How well do first-principles methods describe GdCo9Si4 (I4/mcm)?

Lattice constant a
- calculated, PBE+U: 7.708 Å
- measured: 7.77 Å (polycrystal, powder X-ray diffraction)
- measured: 7.763 Å (polycrystal, 295 K, powder X-ray diffraction)

Band gap
- calculated, DFT-r2SCAN: 0.00 eV
- measured: 0 eV (metallic, no gap)

Lattice constant c
- calculated, PBE+U: 11.45 Å
- measured: 11.498 Å (polycrystal, powder X-ray diffraction)